Mn1 Ni2 Zr1 (Amm2) | PET-OMat-S (machine-learned potential) | cell volume per atom 15 Å³/atom
aluminum arsenide (AlAs), biaxial ε∥ = -4.5%, (110) plane | GGA-PBEsol | cell volume per atom 22 Å³/atom; vs expt.: unstrained AlAs (F-43m): volume 22.67 Å³/atom (diffraction)
willemite-II silicon nitride | GGA-PBE | cell volume per atom 10 Å³/atom; vs expt.: Si3N4 (P63/m): volume 10.39 Å³/atom (200 K, diffraction)
WMoS6 (P21) | GGA-PBEsol | formation enthalpy -0.4 eV per atom
beryllium (Be) (P6_3/mmc), biaxial ε∥ = +1.6%, (0001) plane | GGA-PBE (remark: doubtful; without LO-TO splitting) | top zone-centre optical mode 779 cm-1
wurtzite CuCl (P63mc), -0.5% biaxial strain in the (0001) plane | GGA-PBE | out-of-plane strain normal to (0001) 0.528 %
C2 Si1 Zr1 (P4/mmm) | GGA-PBEsol | theoretical density 5.339 g/cm3 | average nearest-neighbor distance 2.225 angstrom | lattice constant a 3.146 angstrom | c-axis lattice parameter 4.503 angstrom | ⟨d⟩ from the Si site to its 6 NNs 2.234 angstrom
ordered Ga0.5Al0.5N (Pmc2_1), -3% axial strain along [010] at fixed cross-section | r²SCAN | hole effective mass (harmonic mean over directions) 0.694 m0 | strain energy 11.99 meV per atom | uniaxial stress σ (positive in tension) -11.92 GPa
barium iron niobate (Ba2FeNbO6) (I4/mmm) | WC | magnetization M 0.5 μ_B/atom
ordered In0.125Al0.875N (P3m1) | GGA-PBE (remark: doubtful: it includes the strain energy of another functional's geometry) | formation enthalpy -1.1 eV per atom
F2 Ge1 N2 Si1 (Cmmm), under 3 GPa | PBE+D3(BJ) | cell volume per atom 10 Å³/atom
Al2 As3 In2 P1 (Amm2) | HSEsol (remark: doubtful: it includes the strain energy of another functional's geometry) | E − E(Fmm2 ordering) 2.779 meV per atom
Cs2HgTe2 (Pbam), on the lattice of Cs2HgSe2 | r²SCAN (remark: doubtful) | average electron effective mass 0.64 m0
Mo1 Re1 S2 Te2 (P-6m2) | DFT-LDA | cell volume per atom 20 Å³/atom
Mn1 Na2 O8 V3 (R3c) | r²SCAN | largest on-site spin moment 4.460 μB
perovskite lanthanum yttrium oxide, relaxed from Pnma | LAK (remark: doubtful: it includes the strain energy of another functional's geometry) | formation enthalpy -3.9 eV per atom
C4 Fe1 Zn3 (Immm), under 12 GPa | LAK | cell volume per atom 10 Å³/atom
6H-silicon carbide (P6_3mc), +1% axial strain along [11-20] at fixed cross-section | GFN1-xTB (tight binding) | hole effective mass (harmonic mean over directions) 0.892 m0 | strain energy 1.392 meV per atom | uniaxial stress σ (positive in tension) 3.912 GPa; vs expt.: SiC (6H, P63mc): hole mass 1 m_e (p-type, Hall measurements)
C1 Ge1 Si2 (Cm), biaxial ε∥ = +1%, (010) plane | GGA-PBEsol | lattice constant a 12.72 angstrom | lattice constant b 3.414 angstrom | c-axis lattice parameter 6.182 angstrom | theoretical density 3.848 g/cm3 | average nearest-neighbor distance 2.046 angstrom | shortest Ge nearest-neighbour distance 2.282 angstrom
LaZn2GaAs (P4/nmm) | PET-OMat-S (machine-learned potential) (remark: without LO-TO splitting) | top zone-centre optical mode 229 cm-1
Al3 As2 B1 P2 (Pmm2) | DFT-LDA (remark: without LO-TO splitting) | top zone-centre optical mode 612 cm-1
Hf1 N4 Sn1 Zn2 (Pc), under 16 GPa | GGA-PBE | longest center-to-vertex distance in the Sn coordination polyhedron 2.042 angstrom | relative volume variation -9.080 %
Al3 Ga2 N8 Sc3 (Pm) | r²SCAN | average electron effective mass 0.31 m0
Au1 Mg3 (P-6m2) | AM05 | formation enthalpy -0.2 eV per atom